Simulation summary

formula  symmetry  system  functional  remark  ionization potential (IP) [eV]  measured
ordered Hf0.5Zr0.5O2  I4_1/a  (110) surface plane, 7.1 Å film  PBEsol  -  5.84  -
PdSi2Ti  Pmc2_1  (010) surface plane, 4.8 Å film  PBEsol  -  4.75  -
ordered InP0.5As0.5  P3m1  (11-20) surface plane, 6.3 Å film  PBEsol  -  5.36  -
wurtzite indium phosphide  P6_3mc  (10-10) surface plane, 10.8 Å film  PBEsol  -  5.16  InP (phase not stated): ionisation energy 5.69 eV (photothreshold)
AlAsInP  R3m  (11-20) surface plane, 4.1 Å film  LDA  -  5.69  -
gallium selenide  -  neutral selenium vacancy in a sheet, 36-atom cell  PBE  -  5.44  -
delafossite CuYO2  R-3m  (11-20) surface, 7.0 Å film  r2SCAN+rVV10  -  4.11  -
BiSbTe3  P2/m  2D sheet, 2 layers  PBE+D4  -  4.79  -
GeSSeSn  Pmc2_1  2D sheet, 2 layers  LDA  doubtful  4.84  -
rock-salt silver chloride  -  (001) surface plane, 10.9 Å film  r2SCAN  -  5.60  AgCl (Fm-3m): ionisation energy 6 eV (photoemission threshold)
AlGaO3  R3c  (11-20) surface plane, 4.9 Å film  PBE+D3(BJ)  -  6.82  -
α-tin selenide  -  2D sheet, 2 layers  rev-vdW-DF2  -  4.53  SnSe (orthorhombic (GeS-type, Pnma)): ionisation energy 4.92 eV ((100) face, XPS secondary cut-off)
HfSSe  P3m1  sheet, 1 layer  LDA  doubtful  6.10  -
zinc selenide  -  (110) surface plane, 6.1 Å film  PBEsol  -  5.67  ionisation energy 6.82 eV ((110) face, photothreshold)
3R-tungsten disulfide  -  2D sheet, 3 layers  HSE06@PBE  doubtful  5.21  WS2 (R3m): ionisation energy 5.74 eV (film, 1 layer)
Sc3Ga2N5  C2/m  (001) surface, 19.7 Å film  PBEsol  -  5.28  -
α-quartz silica  P3_221  (0001) surface plane, 7.4 Å film  LDA  -  8.70  SiO2 (amorphous): ionisation energy 9.4 eV
monoclinic zirconia  -  (001) surface plane, 10.6 Å film  PBEsol  -  7.20  -
Pb5S4Se  C2/m  (100) surface, 6.2 Å film  PBE  -  4.67  -
O4PbSn3  Amm2  2D sheet, 2 layers  HSEsol  doubtful  5.53  -
ordered Cd0.25Zn0.75O  P3m1  (11-20) surface plane, 8.4 Å film  PBE  -  5.86  -
CdMg2O4Zn  P3m1  (11-20) surface plane, 5.0 Å film  HSE06  -  6.62  -
InN3Sc2  P-3m1  (10-10) surface plane, 8.4 Å film  HSE06  -  3.99  -
S3Se4TeZr4  -  2D sheet  PBE  doubtful  5.60  -
gamma-zinc chloride  -  2D sheet, 1 layer  r2SCAN+D3(BJ)  -  8.12  -
indium monoselenide  Pnnm  (001) surface plane, 6.2 Å film  HSE06@PBE  -  5.83  -
Al2NP  P3m1  (11-20) surface plane, 7.0 Å film  revPBE  -  5.25  -
CdNa2Se4Sn  C2/m  (010) surface plane, 8.0 Å film  PBE0@PBE  -  6.40  -
PdSSe  P2_1/c  (010) surface plane, 5.7 Å film  PBEsol  -  5.22  -
BrCs4P  R-3m  (11-20) surface plane, 9.4 Å film  r2SCAN  -  1.77  -
HgSeTeZn  R3m  (11-20) surface plane, 6.5 Å film  PBEsol  -  5.28  -
AlB3Ga2N6  Cm  (010) surface plane, 12.9 Å film  LDA  doubtful: the cells may differ in a second way, such as a distortion that only some of them made, so their differences needn't come from the stated change  5.10  -